Calculated properties

DFT (r2SCAN) predicts that YSc3Cu4 (P4/mmm) has a volume of 17.9 Å³ per atom. DFT (r2SCAN) gives Sr2PdAuAs2 (P-6m2) a volume of 24.3 Å³ per atom. r²SCAN+rVV10 predicts that C₁₁H₁₂ClNO₃ (P-1, No. 2) has a volume of 9.4 Å³ per atom. r²SCAN+rVV10 gives ordered Ba₀.₅Ca₀.₅S (P4/nmm, No. 129) a volume of 28.1 Å³ per atom. DFT (r2SCAN) predicts that the Nb-Pd-Bi compound Nb₂Pd₉Bi (P4/mmm, No. 123) has a volume of 16.1 Å³ per atom. DFT (r2SCAN) predicts that Au₃GeBi (Imma, No. 74) has a volume of 21.8 Å³ per atom. r²SCAN+rVV10 gives ThSe4Br6 (P-1) a volume of 32.9 Å³ per atom. DFT (r2SCAN) predicts that the niobium nickel germanide NbNiGe (I4/mmm, No. 139) has a volume of 14.3 Å³ per atom. DFT (r2SCAN) gives the V-Mo-Fe compound V₂MoFe (Fm-3m, No. 225) a volume of 13.5 Å³ per atom. r²SCAN+rVV10 predicts that C9H14O2 (P21) has a volume of 7.9 Å³ per atom. DFT (r2SCAN) predicts that the zirconium gallium silicide Zr₅Ga₂Si (I4/mcm, No. 140) has a volume of 20.0 Å³ per atom. r²SCAN+rVV10 predicts that Sr2TbPaP4 (P2/m) has a volume of 25.7 Å³ per atom. DFT (r2SCAN) gives the cesium palladium hydride Cs₃PdH₅ (P4/mbm, No. 127) a volume of 23.2 Å³ per atom. DFT (r2SCAN) predicts that Rb2YAcO4 (P2/m) has a volume of 19.2 Å³ per atom. DFT (r2SCAN) gives the La-Ru-Cu compound La₃RuCu (C2/m, No. 12) a volume of 26.8 Å³ per atom. DFT (r2SCAN) predicts that the hafnium sulfide Hf₄S (P2/c, No. 13) has a volume of 21.1 Å³ per atom. DFT (r2SCAN) gives V3Sb4 (C2/m) a volume of 21.3 Å³ per atom. r²SCAN+U predicts that the potassium strontium plutonium chloride KSrPuCl₆ (P-31c, No. 163) has a volume of 34.1 Å³ per atom. DFT (r2SCAN) predicts that the Pd-Ag-Zn compound Pd₅Ag₄Zn (P4/mmm, No. 123) has a volume of 15.6 Å³ per atom. DFT (r2SCAN) predicts that the Ca-Cu-Zn compound Ca₃Cu₄Zn₄ (I-43m, No. 217) has a volume of 18.9 Å³ per atom. DFT (r2SCAN) predicts that the magnesium ruthenium fluoride MgRuF₆ (P-31c, No. 163) has a volume of 12.1 Å³ per atom. DFT (r2SCAN) gives the Sc-Fe-In compound Sc₁₂Fe₆In (Im-3, No. 204) a volume of 19.9 Å³ per atom. DFT (r2SCAN) gives the Pu-Ni compound PuNi₅ (P6/mmm, No. 191) a volume of 13.3 Å³ per atom. In the lab, PuNi5 (P6/mmm) shows a volume of 13.62 Å³/atom (diffraction). DFT (r2SCAN) predicts that the platinum silver boride Pt₂Ag₂B (P4/mbm, No. 127) has a volume of 15.3 Å³ per atom. DFT (r2SCAN) gives the lithium ytterbium indium germanide LiYb₂InGe₂ (Pnma, No. 62) a volume of 21.6 Å³ per atom. When it is measured, the volume is 22.01 Å³/atom (200 K, diffraction). r²SCAN+rVV10 predicts that the sodium scandium indium iodide Na₂ScInI₆ (R3, No. 146) has a volume of 38.1 Å³ per atom. r²SCAN+rVV10 predicts that Rb4Cd3SnBr12 (Im-3m) has a volume of 33.9 Å³ per atom. DFT (r2SCAN) gives Cs2Th(NO3)6 (P21/c) a volume of 15.0 Å³ per atom. In experiments on it, the volume is 14.50 Å³/atom (123 K, diffraction). r²SCAN+rVV10 gives PrH2Cl (R-3m) a volume of 16.5 Å³ per atom. r²SCAN+rVV10 gives the rubidium rhodium bismuth antimonide RbRh₂BiSb (I4mm, No. 107) a volume of 26.4 Å³ per atom. DFT (r2SCAN) gives BaPdIn4 (Pmma) a volume of 26.6 Å³ per atom. DFT (r2SCAN) predicts that IrPd4Pt15 (P4/mmm) has a volume of 15.1 Å³ per atom.